Calculated properties

Ca-Ir-Rh-Ga compound Ca2IrRhGa (C2, #5) by r²SCAN-L => computed energy band gap 0.00 eV
(110)-oriented Rb2PdF3Cl surface (Amm2, #38), slab thickness = 8.9 Å by r²SCAN+SOC => computed energy band gap 1.80 eV
Ag3AsSe4 (Pmn21), (100) surface, 15.9 Å film by DFT-HSE06 => computed energy band gap 1.38 eV
Mg3Se2Te (Cm, #8) by SCAN+rVV10 => computed energy band gap 2.20 eV
PtBiSe (P213) by DFT-HSE06 => computed energy band gap 0.00 eV [lab value: PtBiSe (pyrite type): band gap 0 eV (a metal, no gap)]
Hf4Pd (I4/mmm) by PBEsol+DMFT => computed energy band gap 0.00 eV
Ti-Mo-Al compound Ti2MoAl3 (Cmmm, #65), (100) slab, slab thickness = 8.1 Å by HSE12 => computed energy band gap 0.00 eV
Ta10W8CoRu (I4/mmm) by DFT-HSE06 => computed energy band gap 0.00 eV
Cs4BeP2 (cesium beryllium phosphide) (R-3m, #166) by DFT-PBEsol => computed energy band gap 1.12 eV
Ga3P2As (C2/m, #12) by HISS+SOC => computed energy band gap 1.41 eV
TiAlN2 (P3m1) by DFT-PBEsol => computed energy band gap 0.00 eV
MgY2Te4 (magnesium yttrium telluride) (C2/m, #12), (110) slab, slab thickness = 12.2 Å by HISS => computed energy band gap 2.32 eV
Na2BaFeV2O8 (P-3m1) by PBEsol+DMFT => computed energy band gap 1.30 eV
Rb3TaSe2Po2 (Fmm2) by DFT-r2SCAN => computed energy band gap 1.75 eV
Cu4P4As7N (P1, #1) by DFT-HSE06 => computed energy band gap 0.48 eV
AgHgSCl (Pmma) by GW (G0W0 from r²SCAN) (remark: doubtful: the step to a band edge, which was taken from another method's bands, may not hold here) => computed energy band gap 2.62 eV
Cr4Ru (I4/m), (100) surface, 9.6 Å film by DFT-HSE06 => computed energy band gap 0.00 eV
iridium monoboride (P4/nmm, #129) by HISS => computed energy band gap 0.00 eV
Ba-Pt-Zn compound BaPtZn (P63/mmc, #194) by DFT-HSE06 => computed energy band gap 0.00 eV
(311)-oriented L12 FePd3 surface (Pm-3m, #221), slab thickness = 3.5 Å by HSE03 => computed energy band gap 0.00 eV [lab value: bulk FePd3 (Pm-3m): band gap 0 eV (a metal, no gap)]
Bi2Se2Te (R3m, #160), ultrathin sheet, 2-layer slab by TASK => computed energy band gap 1.06 eV [lab value: bulk Bi2Se2Te (alloy, R-3m): band gap 0.25 eV (ARPES at 10-80 K)]
SrCuZn2Ga (Imm2) by vdW-DF3-opt1 => computed energy band gap 0.00 eV
Au-In compound AuIn8 (I4/mmm, #139), (100) slab, slab thickness = 19.6 Å by HISS => computed energy band gap 0.00 eV
Y2STe2 (R3m, #160) by GW (G0W0 from r²SCAN) => computed energy band gap 2.27 eV
tetragonal CsAgCl2 by DFT-HSE06 => computed energy band gap 3.61 eV [lab value: CsAgCl2 (Cmcm): optical gap 4.38 eV (powder, indirect, microcrystals grown with NaCl additive (Na/Ag = 0.5), Tauc plot)]
Mg6RhBi2 (P-62m), (10-10) surface, 14.0 Å film by DFT-HSE06 => computed energy band gap 0.00 eV
Ba-Ag-Bi compound BaAg2Bi2 (P4/nmm, #129) by optB88-vdW => computed energy band gap 0.00 eV
InGaAlN3 (indium gallium aluminum nitride) (Imm2, #44) by AM05 => computed energy band gap 1.17 eV
La-Co-Zn compound LaCo2Zn5 (Immm, #71), (010) slab, slab thickness = 10.8 Å by DFT (LDA) => computed energy band gap 0.00 eV
Be2Zn3Se5 (beryllium zinc selenide) (R3m, #160), (11-20) slab, slab thickness = 3.8 Å by DFT-PBEsol => computed energy band gap 2.90 eV
ZnSe (R3m) by DFT-HSE06 => computed energy band gap 2.36 eV [lab value: ZnSe (zincblende, F-43m): band gap 2.67 eV]
Sc3GeTe2 (C2/c), (010) surface, 6.0 Å film by r²SCAN+SOC => computed energy band gap 0.00 eV